Calculated properties

At the r2SCAN level, HfTiIr (space group I4mm) shows a V/N of 17 A^3/atom.
According to r2SCAN, orthorhombic YCuSn<sub>2</sub> (space group Cmcm, No. 63) has a hyperbolic bandwidth of 0.00 eV, a C* (CIE L*C*h) of 2, a L* of 81, a red–green coordinate a* of 1, a CIELAB b* of 2 and a lowest principal plasma energy of 2.75 eV.
According to r2SCAN, Zr2Se (space group Pnnm) has an intermediate principal plasma energy normalized to the largest of 0.68, a fraction of incident solar radiation absorbed by a flat surface of 45 %, a light transmittance τ<sub>v</sub> of a layer of thickness 10 nm under daylight illumination of 24 %, a plasmonic FOM (−Re ε/Im ε) at 633 nm of 0.00, a R(633 nm) of 53 % and a reflectivity difference ΔR between polarisations at λ = 633 nm of 6 points.
At the r2SCAN level, hexagonal Zr<sub>5</sub>CSb<sub>3</sub>(10-10) surface (space group P6<sub>3</sub>/mcm, No. 193) shows an E<sub>surf</sub> of 1.2 J/m2.
According to r2SCAN, hexagonal ScMn<sub>6</sub>Sn<sub>6</sub> (space group P6/mmm, No. 191) (remark: the magnetic order is undecided) has a maximum on-site magnetic moment of 3.57 μ_B, a volume magnetization μ<sub>0M</sub> of 0.00 T, an unsigned degree of spin polarisation at E<sub>F</sub> of 0.00 % and a magnetic energy difference ΔE = E<sub>other</sub> − E<sub>FM</sub> (lowest-energy other order) of -4 meV per magnetic atom. In experiments on it, the ordered moment is 2.15 μB (powder, for Mn, 2 K, neutron diffraction).
According to r2SCAN+U+rVV10, orthorhombic Sr<sub>3</sub>Ni<sub>2</sub>O<sub>5</sub> (space group Immm, No. 71) has a bulk modulus of 127 GPa.
According to r2SCAN+rVV10, orthorhombic K<sub>2</sub>SiAs<sub>2</sub>(100) surface (space group Ibam, No. 72) has an E<sub>surf</sub> of 0.4 J/m2.
According to phonons alone in r2SCAN, at 300 K, Zr6AgIn (space group Pm-3) has a mean free path of conduction electrons at 300 K with the r2SCAN meta-GGA of 4.0 nm.
According to r2SCAN+rVV10, rhombohedral GaSn<sub>2</sub>Bi (space group R3m, No. 160) has a frequency of the lowest-lying optic mode at the zone centre of 30 1/cm and a maximum phonon frequency ω<sub>max</sub> at the Gamma point (no NAC) of 207 1/cm.
According to r2SCAN with the coupling to phonons, ScGe2 (space group Cmcm) has a Sommerfeld coefficient γ (r2SCAN, SOC-corrected where applicable) of 3.91 mJ/(mol K²).
At the r2SCAN level, orthorhombic Ti<sub>3</sub>PtC (space group Cmcm, No. 63) shows a modulus of elasticity in shear of 86 GPa and a Young's modulus (Y) of 225 GPa.
At the HSE06 level, LaBO3 (space group Pnma) shows a κ<sub>ph</sub> at 300 K along the most thermally conductive direction, from the BTE at the HSE06 level of 3.31 W/mK and a Δκ<sub>L</sub>/κ<sub>L</sub> from natural to isotopically pure composition (HSE06, 300 K) of 9.65 %.